Calculated properties

| compound | space group | case | method | result | observed |
|---|---|---|---|---|---|
| ZrSiO4 | F-43m | - | GGA-PBEsol | length of lattice vector a 8.244 Å; ρ 2.173 g/cm³; mean NN distance 1.680 Å; shortest bond length from Zr to its first coordination sphere 1.942 Å; longest center-to-vertex distance in the Zr coordination polyhedron 1.942 Å | ZrSiO4 (zircon, I41/amd): density 4.669 g/cm³ (at STP) |
| Al₄In₂N₅Sb | #156 | (0001) biaxial strain, ε = +2% | rev-vdW-DF2 | length of lattice vector a 3.270 Å; c lattice constant 19.52 Å; ρ 4.865 g/cm³; mean NN distance 2.041 Å; shortest bond length from Sb to its first coordination sphere 2.772 Å; longest center-to-vertex distance in the Sb coordination polyhedron 2.772 Å | - |
| tungsten vanadium sulfide (WVS₄) | #187 | [0001], [11-20] shear strain component = +1.5% | GGA-PBEsol | N(E) within ~0.2 eV of E_F 0.415 states/eV per atom; spin polarization near E_F -22.97 %; maximum site-projected spin moment 0.426 μB | - |
| ordered Sn₀.₂₅Si₀.₇₅O₂ | #143 | 1.5 GPa | GGA-PBEsol | conduction-band effective mass 0.72 m0 | - |
| chromium chloride (CrCl₃) | - | two-dimensional (2D) nanosheet, lattice fixed to that of CrBr₃ | GGA-PBE | ionization potential 6.89 eV | - |
| GaBAs₂ | #115 | - | PET-OMAD-S (machine-learned potential) | cell volume per atom 17.8 Å^3/atom | - |
| scandium vanadium nitride (Sc₄VN₅) | #166 | - | MACE-MPA-0 (machine-learned potential) | cell volume per atom 10.8 Å^3/atom | - |
| Ta2Te3Se | - | sheet | PET-OMAD-S (machine-learned potential) | heat of formation -0.42 eV/atom | - |
| ordered Ba₀.₅Sr₀.₅HfO₃ | #123 | (001) biaxial strain, ε = -1.5% | r2SCAN+rVV10 | E_strained − E_unstrained 8.980 meV atom⁻¹; mean in-plane normal stress in the tension-positive convention -6.838 GPa | - |
| B1 InN | - | - | SCAN | cell volume per atom 12.6 Å^3/atom | InN (P63mc): volume 15.39 Å³/atom (diffraction) |
| lithium nitride (Li₃N) | #191 | +1% biaxial strain in (0001), no Poisson relaxation | HSE06@PBE | calculated E_g^dir 2.278 eV | - |
| T′-CuLa₂O₄ | - | - | GGA-PBEsol | ρ 6.865 g/cm³; mean NN distance 2.194 Å; length of lattice vector a 3.962 Å; c lattice constant 12.49 Å; ⟨d⟩ from the La site to its 4 NNs 2.353 Å | a = 3.778, c = 13.093 Å (tetragonal K2NiF4 type); CuLa2O4 (Cmce): density 7.03 g/cm³ (single crystal, annealed in N2) |